{"compound": "ThO(CO₃)", "space_group": "No. 38", "method": "HSE", "volume [Å³/atom]": 11.7}
{"compound": "LiCuSn", "space_group": "No. 216", "method": "GGA-PBEsol", "volume [Å³/atom]": 18.0}
{"compound": "Ba₄Mo₈N₁₇", "space_group": "No. 149", "method": "GGA-PBEsol", "volume [Å³/atom]": 16.2}
{"compound": "TiAl4C4", "space_group": "I4/m", "method": "r²SCAN", "volume [Å³/atom]": 12.1}
{"compound": "NaLi₂NbSe₄", "space_group": "No. 5", "method": "r²SCAN+rVV10", "volume [Å³/atom]": 21.7}
{"compound": "Pd₂TiTe₂", "space_group": "No. 164", "method": "GGA-PBEsol", "volume [Å³/atom]": 22.7}
{"compound": "NaBa7Pt", "space_group": "I4mm", "method": "r²SCAN", "volume [Å³/atom]": 57.6}
{"compound": "YScCF₂", "space_group": "No. 156", "method": "r²SCAN+rVV10", "volume [Å³/atom]": 13.2}
{"compound": "NaAgPb₂Cl₆", "space_group": "No. 146", "method": "r²SCAN+rVV10", "volume [Å³/atom]": 27.7}
{"compound": "Rb₂BaF₄", "space_group": "No. 122", "method": "r²SCAN", "volume [Å³/atom]": 19.3}
{"compound": "Be₄BC", "space_group": "No. 123", "method": "r²SCAN", "volume [Å³/atom]": 7.3}
{"compound": "AcBO₃", "space_group": "No. 186", "method": "r²SCAN", "volume [Å³/atom]": 13.4}
{"compound": "MgHf2S3", "space_group": "R3m", "method": "r²SCAN", "volume [Å³/atom]": 17.1}
{"compound": "Ca3Hg4Po", "space_group": "R3m", "method": "r²SCAN", "volume [Å³/atom]": 28.4}
{"compound": "NdAlSi", "space_group": "No. 109", "method": "r²SCAN", "volume [Å³/atom]": 21.7}
{"compound": "MgNiAl₂", "space_group": "No. 63", "method": "r²SCAN", "volume [Å³/atom]": 15.6}
{"compound": "Li3Zn", "space_group": "R-3m", "method": "r²SCAN", "volume [Å³/atom]": 16.5}
{"compound": "B2TeO6", "space_group": "R-3", "method": "r²SCAN+rVV10", "volume [Å³/atom]": 11.0}
{"compound": "CuGaSi₂As₄", "space_group": "No. 121", "method": "r²SCAN", "volume [Å³/atom]": 21.1}
{"compound": "Li6Tl2P", "space_group": "Cmmm", "method": "r²SCAN", "volume [Å³/atom]": 18.3}
{"compound": "NaAlSi", "space_group": "No. 129", "method": "r²SCAN+rVV10", "volume [Å³/atom]": 20.4, "measured": "volume 21.03 Å³/atom (diffraction)"}
{"compound": "K4OBr2", "space_group": "I4/mmm", "method": "r²SCAN+rVV10", "volume [Å³/atom]": 30.4, "measured": "volume 31.25 Å³/atom (diffraction)"}
{"compound": "LiSrCo₄Si₄", "space_group": "No. 123", "method": "r²SCAN", "volume [Å³/atom]": 15.1}
{"compound": "TlIn₃I₄", "space_group": "No. 6", "method": "r²SCAN", "volume [Å³/atom]": 38.5}
{"compound": "K2Mo2O7", "space_group": "P21/c", "method": "r²SCAN+rVV10", "volume [Å³/atom]": 14.2, "measured": "K2Mo2O7 (P-1): volume 15.79 Å³/atom (diffraction)"}
{"compound": "LiP", "space_group": "No. 154", "method": "r²SCAN+D4", "volume [Å³/atom]": 16.0, "measured": "LiP (P21/c): volume 15.58 Å³/atom (diffraction)"}
{"compound": "SrCuScSe₃", "space_group": "No. 63", "method": "HSE", "volume [Å³/atom]": 22.8}
{"compound": "BiNbO₄", "space_group": "No. 88", "method": "HSE", "volume [Å³/atom]": 13.3, "measured": "BiNbO4 (P-1): volume 13.55 Å³/atom (diffraction)"}
{"compound": "PaAu₂Tl", "space_group": "No. 225", "method": "r²SCAN", "volume [Å³/atom]": 21.9}
{"compound": "Ni2FeSbO6", "space_group": "R-3", "method": "r²SCAN+U", "volume [Å³/atom]": 10.9}
{"compound": "K2TiMoO6", "space_group": "P4mm", "method": "r²SCAN", "volume [Å³/atom]": 12.7}
{"compound": "Nb₄CuGe₃", "space_group": "No. 140", "method": "r²SCAN", "volume [Å³/atom]": 15.9}